DFT results

Li2MnO2 in P-3m1, No. 164 was studied in GGA-PBE, where its maximum local spin moment equals 4.268 Bohr magnetons.
The (10-10) surface of Mn2NiO3 in P-3m1 (8.0 Å film) was studied in GGA-PBEsol (remark: doubtful: differences from other cells or methods may come from unequal k-meshes, smearings or other settings), where its maximum local spin moment equals 3.583 Bohr magnetons.
AuCrS2 in R-3m, No. 166 was studied in GGA-PBEsol, where its maximum local spin moment equals 2.771 Bohr magnetons.
A neutral C vacancy (next to 2 C) in GeC3 in P-4m2, No. 115 (32-atom cell) was studied in r²SCAN, where its maximum local spin moment equals 0.338 Bohr magnetons.
Within r²SCAN+rVV10, Sn substituting for V in tetragonal LaVO4 in I41/amd (1 in 6) is found to have a maximum local spin moment of 0.117 Bohr magnetons.
MnBiSbTe4 in R3m was studied in PBE+D3(BJ), where its maximum local spin moment equals 4.143 Bohr magnetons.
Within HSE, a Zr-on-Ti substitution in TiWCN in P3m1, No. 156 (25% Zr) is found to have a maximum local spin moment of 0.791 Bohr magnetons.
Within HSEsol, H4MnO2BrCl in Cm (remark: not the ground state) is found to have a maximum local spin moment of 4.582 Bohr magnetons.
VAl3O6 in R3 was studied in GGA-PBE, where its maximum local spin moment equals 1.496 Bohr magnetons.
Within GGA-PBEsol, Co substituting for Fe in epsilon-FeSi in P213 (6.25% Co) is found to have a maximum local spin moment of 0.250 Bohr magnetons.
Within DFT-LDA, InTiF4 in P-43m, No. 215 is found to have a maximum local spin moment of 0.851 Bohr magnetons.
Within GGA-PBEsol, a neutral Si vacancy in SnSiO4 in Cmmm (under +1.5% of biaxial strain in the (001) plane ({001} on the underlying tetragonal axes), 24-atom cell) is found to have a maximum local spin moment of 0.492 Bohr magnetons.
Neutral interstitial As in Al4SbPAs2 in Pm, No. 6 (32-atom cell) was studied in LAK, where its maximum local spin moment equals 0.183 Bohr magnetons.
Within DFT-LDA, EuCuAs in P63/mmc, No. 194 is found to have a maximum local spin moment of 6.547 Bohr magnetons. Experiment gives it an ordered moment of 6.95 μB (for Eu, at 1.5 K, by neutron diffraction, on a powder).
A 2D sheet of poitevinite (H2CuSO5) (2 layers) was studied in LDA+U, where its maximum local spin moment equals 0.677 Bohr magnetons.
Within LDA+U, CuCrS2(11-20) surface in R3m, No. 160 (3.5 Å film) is found to have a maximum local spin moment of 3.243 Bohr magnetons.
Within HSE06+D3(BJ)-ATM, TiVO4 in Pmn21, No. 31 is found to have a maximum local spin moment of 0.762 Bohr magnetons.
lithium niobate-type TiFeO3 was studied in LAK, where its maximum local spin moment equals 3.718 Bohr magnetons. As measured, TiFeO3 (R-3) has an ordered moment of 4 μB (for Fe, approximate, neutron diffraction).
A S-on-N substitution in NaLiAsPN4 in I-4, No. 82 (1 in 16) was studied in r²SCAN, where its maximum local spin moment equals 0.164 Bohr magnetons.
NiWO4(001) surface in P2/c, No. 13 (5.0 Å film) was studied in LAK, where its maximum local spin moment equals 1.708 Bohr magnetons.
Within GGA-PBEsol, GeNi2O4 in Fd-3m, No. 227 is found to have a maximum local spin moment of 1.548 Bohr magnetons. In the lab, it shows an ordered moment of 2.2 μB (cubic, for Ni, 4.2 K).
A neutral Se vacancy in Sn2SeTe in R-3m, No. 166 (28-atom cell) was studied in HSE, where its maximum local spin moment equals 0.000 Bohr magnetons.
A neutral Al antisite on the As site in zinc-blende AlAs in F-43m, No. 216 (32-atom cell) was studied in GGA-PBE, where its maximum local spin moment equals 0.179 Bohr magnetons.
MnBi2Te4 in R-3m was studied in DFT-LDA, where its maximum local spin moment equals 4.083 Bohr magnetons. As measured, it has an ordered moment of 4.04 μB (for Mn, 10 K, neutron powder diffraction).
SrNiO2 in Cmcm, No. 63 was studied in r²SCAN, where its maximum local spin moment equals 0.000 Bohr magnetons.
A neutral S antisite on the W site (site 2 of 3) in W3MoS4Te4 in P3m1, No. 156 (36-atom cell) was studied in DFT-LDA, where its maximum local spin moment equals 0.000 Bohr magnetons.
Neutral interstitial C in 3C-SiC (54-atom cell) was studied in PBE+D3, where its maximum local spin moment equals 0.000 Bohr magnetons.
Within r²SCAN, CuAlCr4S8 in I-4m2, No. 119 is found to have a maximum local spin moment of 2.760 Bohr magnetons. Experiment gives CuAlCr4S8 (orthorhombic distorted breathing pyrochlore, Imm2) an ordered moment of 2.2 μB (for Cr, 2 K, powder neutron diffraction).
Within HSEsol, neutral H at an interstitial site in BaAgBi in P63/mmc, No. 194 (24-atom cell) is found to have a maximum local spin moment of 0.085 Bohr magnetons.
Sr2LaRuO6 in R-3, No. 148 was studied in HSE06@PBE, where its maximum local spin moment equals 2.010 Bohr magnetons.
Within GGA-PBE, cubic Mo4GaSe8 is found to have a maximum local spin moment of 0.187 Bohr magnetons.
The (010) surface of VNbO4 in P21/c (4.7 Å film) was studied in GGA-PBE, where its maximum local spin moment equals 1.683 Bohr magnetons.